Calculated properties

Calculations on tetragonal strontium disilicide with PBEsol+D3(BJ) yield a DOS near EF (about ±0.2 eV) of 0.305 states/eV per atom. With r2SCAN+D3(BJ), we obtain for Pt1 S6 Se2 Sn3 [P3m1] (uniaxial [11-20] strain of +2.4%) (remark: without LO-TO splitting) a highest-frequency Γ mode without LO–TO splitting of 353 cm⁻¹. With OFR2, we obtain for Cl6 In1 Pb1 Sc1 [P312] an electron effective mass m* of 3.25 m₀. Calculations on Al1 H6 K1 Li1 Na1 [F-43m] with SevenNet-l3i5 (machine-learned potential) yield an E_f of -0.22 eV/atom. With LAK, we obtain for VPd3 [Pm-3m] (+2.25% uniaxial strain along [111]) (remark: not the ground state; doubtful) a magnetic moment per atom of 0.39 μB per atom. Calculations on Cl1 Mg1 P1 Sr1 [P3m1] with LDA yield an E_f of -1.56 eV/atom. With PBEsol, we obtain for Sb2 Si2 Ta1 V1 [P4mm] a DOS near EF (about ±0.2 eV) of 0.247 states/eV per atom, a Hill shear modulus of 110.8 GPa, a VRH Young's modulus of 265.3 GPa, an elastic constant C11 of 266.7 GPa, an elastic constant C12 of 95.05 GPa and an elastic constant C13 of 80.73 GPa. Calculations on Al1 Lu2 Pt2 [Immm] with PBEsol yield a lowest zone-centre optic mode frequency (negative when imaginary) of 87.81 cm⁻¹. With LDA, we obtain for Al2 Ga4 P1 Sb5 [P3m1] an average volume per atom of 26.8 Å3/atom. With PBEsol, we obtain for As1 Ga1 In3 P3 [Pm] (-1.5% isotropic strain within the (001) plane) an E_strained − E_unstrained of 4.613 meV/atom and an average of the two in-plane principal stresses (tension taken as positive) of -2.018 GPa. With GLLB-SC, we obtain for calcium peroxide (CaO2) [Cmcm] a computed band gap of 5.21 eV. Calculations on Ag5 Cu4 [I4/mmm] with PBEsol (remark: doubtful: two programs disagree under PBEsol) yield an average volume per atom of 14.4 Å3/atom. Calculations on cadmium cyanamide (CdCN2) [I-4m2] with r2SCAN-L yield an electron effective mass m* of 0.71 m₀. With vdW-DF2, we obtain for Ba2 Ge1 O6 Sn1 [P2_1] a computed band gap of 2.22 eV. Calculations on Co6 Lu1 Sc1 Ti4 [I4/mmm] with PBEsol yield an average volume per atom of 13.6 Å3/atom. With HSE06, we obtain for As3 Ni4 Si1 [P-6m2] a DOS near EF (about ±0.2 eV) of 0.275 states/eV per atom. Calculations on Ba1 Mn1 Sb1 [P4/nmm] with r2SCAN (remark: not the ground state) yield a computed band gap of 0.00 eV. With PBEsol, we obtain for Ge1 Li1 P1 [R3m] a computed band gap of 0.24 eV. With Stillinger-Weber (force field), we obtain for Se1 Te5 Zn6 [R3] (remark: without LO-TO splitting) a highest-frequency Γ mode without LO–TO splitting of 302 cm⁻¹. With HISS, we obtain for Au2 Mg1 Mn1 N2 Pt4 [I4/mmm] (keeping the MgMnNi4Au2N2 lattice) a DOS near EF (about ±0.2 eV) of 0.236 states/eV per atom, an electron spin polarization in an energy window around EF of -6.84 % and a largest atomic spin magnetic moment of 3.459 Bohr magnetons. Calculations on Cu1 In2 P1 S2 [I-4m2] with PBEsol yield an elastic constant C44 of 36.44 GPa, a Poisson's ratio (Hill) of 0.331, a polycrystalline longitudinal sound velocity of 4.745 km/s, a polycrystalline shear wave velocity of 2.387 km/s and a Debye temperature ΘD from the average sound velocity of 283.2 K. Calculations on Au4 Bi1 Sb3 Sr4 [P-43m] with r2SCAN (remark: without LO-TO splitting) yield a highest-frequency Γ mode without LO–TO splitting of 149 cm⁻¹. With rev-vdW-DF2, we obtain for C2 Zr3 [P-3m1] an E_f of -0.84 eV/atom. Calculations on YSc2InN4 [I-4m2] with r2SCAN yield an E_f of -1.54 eV/atom. Calculations on Sr2CuAgAl4Si2 [C2] with HSE06 yield a computed band gap of 0.00 eV. Calculations on Al1 Bi4 In3 [P-4m2] with PET-OMat-S (machine-learned potential) yield a lowest zone-centre optic mode frequency (negative when imaginary) of 20.86 cm⁻¹, an isotropic average of the lattice thermal conductivity tensor at room temperature of 5.048 W/m·K, a κ_lat ⊥ c at room temperature of 5.273 W/m·K, a lattice thermal conductivity parallel to c (300 K) of 4.597 W/m·K and a Tr(κL)/3 at room temperature with zero isotopic mass variance of 5.049 W/m·K. With HSE03, we obtain for Cu2 In5 Sr1 [C2/m] an average volume per atom of 23.4 Å3/atom. With r2SCAN, we obtain for Au1 In1 Mg2 [P4/mmm] a DOS near EF (about ±0.2 eV) of 0.308 states/eV per atom, an average Fermi velocity of 12.56 10⁵ m/s, a free-carrier plasma energy averaged over all directions of 8.798 eV, a Drude ħω_p (ab-plane component) of 8.584 eV, a Drude plasma energy ħω_p along the c axis of 9.210 eV and a mean ρ0 × λ over crystal directions of 8.775 10⁻¹⁶ Ω m². With PBEsol, we obtain for Ga1 Ni1 Pt1 Zr1 [P-6m2] an elastic constant C33 of 302.7 GPa, an elastic constant C44 of 58.92 GPa, a Poisson's ratio (Hill) of 0.341, a polycrystalline longitudinal sound velocity of 4.906 km/s, a polycrystalline shear wave velocity of 2.409 km/s and a Debye temperature ΘD from the average sound velocity of 322.0 K. Calculations on cristobalite-type germania [P4_12_12] with r2SCAN50+SOC yield a computed minimum direct band gap of 9.524 eV. Experiment gives GeO2 (rutile, P42/mnm) a band gap of 4.6 eV (single crystal, spectroscopic ellipsometry). With WC, we obtain for Cd1 Te4 Zn3 [R3m] (+4.5% [11-20] uniaxial strain, lateral dimensions fixed) a computed band gap of 0.79 eV. With r2SCAN, we obtain for Ga2 Se6 Zn3 [R3] an average volume per atom of 24.0 Å3/atom.